According to DFT-r2SCAN, the Ta-Ni-Cu compound TaNi2Cu (Pmmn, orthorhombic) has a states at the Fermi level per eV per atom of its element (Ta 5d) of 0.78, a states at the Fermi level per eV per atom of its element (Ni 3d) of 0.40 and a states at the Fermi level per eV per atom of its element (Cu 3d) of 0.12.
At the r2SCAN+rVV10 shifted to the HSE06 gap level, K5CoO2Se (P4/mmm) shows a computed onset above band gap of 0.00 eV, an onset of direct absorption at 10 per μm of 2.72 eV, a direct absorption at 589 nm of 0.00 per μm and an efficiency of an ideal solar cell 0.5 μm thick by direct absorption of 14.1 %.
According to DFT-r2SCAN, Pb2EuAl3O8 (Pn-3m) has a mean Bader basin volume (Pb) of 25.2 Å³, a mean Bader basin volume (Eu) of 15.4 Å³, a mean Bader basin volume (Al) of 3.5 Å³ and a mean Bader basin volume (O) of 17.2 Å³.
According to r2SCAN+rVV10, the rubidium silver aluminum iodide RbAgAl2I8 (P-3, trigonal) has a band centre from the valence band top (filled shells, I 5p) of -1.72 eV.
At the DFT-r2SCAN level, the Ta-Nb-W-Mo compound TaNb2W2Mo4 (C2/m, monoclinic) shows an electrons per atom (filled shells, Mo 4d) of 5.2 and a band centre from the Fermi level (filled shells, Mo 4d) of -2.53 eV.
According to DFT-r2SCAN, the V-Rh-Cu-Ga compound VRh4CuGa2 (P4/mmm, tetragonal) has a mean Bader charge (V) of 1.28 e, a mean Bader charge (Rh) of -0.65 e, a mean Bader charge (Cu) of 0.19 e and a mean Bader charge (Ga) of 0.56 e.
According to DFT-r2SCAN, Sr2AgCuS2F2 (P-4m2, tetragonal) has a volume of 17.9 Å³ per atom.
According to r2SCAN+rVV10, the rubidium sodium tin iodide RbNa2Sn2I7 (Imm2, orthorhombic) has an electrons per atom (filled shells, Rb 4p) of 6.0, a band centre from the valence band top (filled shells, Rb 4p) of -11.69 eV, an electrons per atom (filled shells, Sn 5s) of 1.9, a band centre from the valence band top (filled shells, Sn 5s) of -6.14 eV, an electrons per atom (filled shells, Sn 5p) of 1.8 and an electrons per atom (filled shells, I 5p) of 5.4.
According to DFT-r2SCAN, Cs2ZnOs(CN)6 (Fm-3m) has a bulk modulus of 64 GPa.
According to DFT-r2SCAN, the Ca-Au-In compound CaAu8In2 (C2/m, monoclinic) has a volume of 19.0 Å³ per atom.
At the DFT-r2SCAN level, the Sr-Pt-In compound SrPtIn2 (Cmcm, orthorhombic) shows a states at the Fermi level per eV per atom of its element (Sr 4d) of 0.34, a states at the Fermi level per eV per atom of its element (Pt 5d) of 0.18, a states at the Fermi level per eV per atom of its element (In 5s) of 0.056 and a states at the Fermi level per eV per atom of its element (In 5p) of 0.43.
According to DFT-r2SCAN, the scandium tin nitride Sc7Sn3N2 (Cmmm, orthorhombic) has a states at the Fermi level of 0.59 per eV per atom.
According to DFT-r2SCAN, the scandium cobalt phosphide Sc6CoP2 (P-62m, hexagonal) has a resistivity times mean free path along worst axis of 59.1 ×10⁻¹⁶ Ω m² and a spin polarisation of current of 40 %.
At the r2SCAN+rVV10 level, Cs2Cu2ThTe4 (C2/m) shows a distance to the next valence band of 0.15 eV.
According to r2SCAN+U, the europium americium molybdenum oxide Eu2AmMoO6 (P-1, triclinic) has a field gradient Vzz (Mo) of -8.92 ×10²¹ V/m², a field gradient's asymmetry (Mo) of 0.33, a quadrupole coupling size (Mo) of 4.74 MHz and a highest NQR line (Mo) of 1.39 MHz.
According to DFT-r2SCAN, the Ba-Zn-Al compound Ba4ZnAl3 (Pmm2, orthorhombic) has a states at the Fermi level per eV per atom of its element (Ba 5d) of 0.84, a states at the Fermi level per eV per atom of its element (Zn 3d) of 0.010 and a states at the Fermi level per eV per atom of its element (Al 3p) of 0.65.
At the DFT-r2SCAN level, Ni7GaSb2As2 (I4/mmm, tetragonal) shows an elastic constant (C11) of 180 GPa, an elastic constant (C12) of 106 GPa, an elastic constant (C13) of 87.8 GPa, an elastic constant (C33) of 237 GPa, an elastic constant (C44) of 52.8 GPa and an elastic constant (C66) of 80.2 GPa.
According to DFT-r2SCAN, YbPdPb (P-62m) has a reflectance (450 nm) of 51 %, a reflectance (550 nm) of 58 %, a reflectance (633 nm) of 59 % and a reflectance (650 nm) of 58 %.
According to DFT-r2SCAN, the calcium manganese phosphide CaMn2P2 (I4/mmm, tetragonal) has an electron mass (in the ab plane) of 1.2 m_e and an electron mass (along c) of 0.61 m_e.
According to r2SCAN+U, the barium copper fluoride Ba2CuF6 (C2/m, monoclinic) has a volume of 14.6 Å³ per atom. As measured, Ba2CuF6 (Cmce) has a volume of 15.09 Å³/atom (diffraction).
At the DFT-HSE06 level, PbCo(SO4)2 (C2/m, monoclinic) shows a computed least direct gap of 4.81 eV and a computed band gap with spin-orbit coupling of 4.76 eV.
At the DFT-r2SCAN level, the La-Zn compound La4Zn (I4/mmm, tetragonal) shows a magnetisation of 0.074 T and a spin polarisation at Fermi level of 14 %.
At the DFT-r2SCAN level, Fe15GaGe4 (P4/mmm) shows an electrons per atom (filled shells, Fe 3d) of 6.8, a band centre from the Fermi level (filled shells, Fe 3d) of -2.80 eV, an electrons per atom (filled shells, Ga 4s) of 1.3, a band centre from the Fermi level (filled shells, Ga 4s) of -7.70 eV, an electrons per atom (filled shells, Ga 4p) of 2.7 and a band centre from the Fermi level (filled shells, Ga 4p) of -4.02 eV.
At the DFT-HSE06 level, CaVAsO6 (P-31c) shows a computed least direct gap of 3.15 eV and a computed band gap with spin-orbit coupling of 3.11 eV.
According to DFT-r2SCAN, the Ti-Ru-Al compound Ti3Ru4Al (Pmmm, orthorhombic) has a plasma frequency of 4.23 eV, a rms Fermi velocity of 5.85 ×10⁵ m/s, a resistivity times mean free path of 16.9 ×10⁻¹⁶ Ω m², a lowest plasma frequency of 3.38 eV, a highest plasma frequency of 5.12 eV and a resistivity times mean free path along best axis of 12.2 ×10⁻¹⁶ Ω m².
At the r2SCAN+rVV10 level, the cesium thallium zinc bromide Cs3TlZn2Br8 (P-3m1, trigonal) shows a nearest neighbours (Zn–Br) of 2.33 Å, a nearest neighbours (Tl–Br) of 3.12 Å and a nearest neighbours (Cs–Br) of 3.46 Å.
According to DFT-r2SCAN, LaNi3Sn2 (P-62m) has a plasma frequency of 2.45 eV, a rms Fermi velocity of 2.69 ×10⁵ m/s, a resistivity times mean free path of 24.1 ×10⁻¹⁶ Ω m², a lowest plasma frequency of 1.63 eV, a highest plasma frequency of 3.56 eV and a resistivity times mean free path along best axis of 12.3 ×10⁻¹⁶ Ω m².
According to DFT-r2SCAN, the Mg-In-Al compound Mg9In2Al (P4/mmm, tetragonal) has a shear modulus of 24.3 GPa, a Young's modulus of 61.9 GPa, a Poisson ratio of 0.28, a density of 3.03 g/cm³, a hydrostatic bulk modulus of 45.9 GPa and a universal anisotropy index of 0.09.
According to DFT-r2SCAN, Ba2OsO5(OH) (Cm, monoclinic) has a magnetic moment of 0.00 μB per atom.
According to DFT-r2SCAN, the Y-Sc-Pd compound YSc4Pd5 (P4/mmm, tetragonal) has a colour CIELAB (L*) of 72, a colour CIELAB (a*) of 7, a colour CIELAB (b*) of 22 and a colour CIELAB (C*) of 23.
At the r2SCAN+rVV10 level, C11H17NO6 (P2_1, monoclinic) shows a mean Bader basin volume (C) of 7.1 Å³, a mean Bader basin volume (H) of 6.2 Å³, a mean Bader basin volume (O) of 15.2 Å³ and a mean Bader basin volume (N) of 10.3 Å³.
According to DFT-r2SCAN, the Rh-Zn-Ga compound Rh2ZnGa (Fm-3m, cubic) has an electrons per atom (filled shells, Rh 4d) of 8.5, a band centre from the Fermi level (filled shells, Rh 4d) of -2.39 eV, an electrons per atom (filled shells, Zn 3d) of 10, a band centre from the Fermi level (filled shells, Zn 3d) of -7.12 eV, an electrons per atom (filled shells, Ga 4s) of 1.2 and a band centre from the Fermi level (filled shells, Ga 4s) of -7.38 eV.